Computed values

- CsInS2 (R-3m): vdW-DF2 CBM effective mass 0.19 m_0
- ZnCu$_2$SiS$_2$Te$_2$ (C2), -1.5% biaxial strain parallel to (001): r2SCAN (remark: without LO-TO splitting) top zone-centre optical mode 471 1/cm
- Cu$_2$BeBr$_2$Cl$_2$ (Fmm2): r2SCAN formation energy -0.9 eV/atom
- NbSiAs (P4/nmm), -1% biaxial strain parallel to (110): r2SCAN a 3.492 Å, lattice parameter c 7.843 Å, crystal density 6.803 g/cm3, average nearest-neighbor distance ⟨d$_{NN}$⟩ 2.589 Å, min. Nb–1NN distance 2.654 Å, distance from niobium to the furthest atom in its first coordination sphere 2.810 Å [observed: unstrained NbSiAs (P4/nmm): a = 3.491, c = 7.899 Å (diffraction)]
- Ba3AlO (Pm-3m), on the lattice of Ca3AlO: HSE06 density of electronic states g(E) within roughly 0.2 eV on either side of the Fermi level 0.651 states/eV per atom
- LuZrF6 (Fm-3m): PBEsol formation energy -3.6 eV/atom
- Al$_4$Se$_4$BrClI$_2$ (P1): r²SCAN+D3(BJ) (remark: doubtful) CBM effective mass 0.43 m_0
- Al$_2$GaAs$_2$Sb (Imm2), +1.2% biaxial strain parallel to (010): r²SCAN+D4 V/N 25 Å³/atom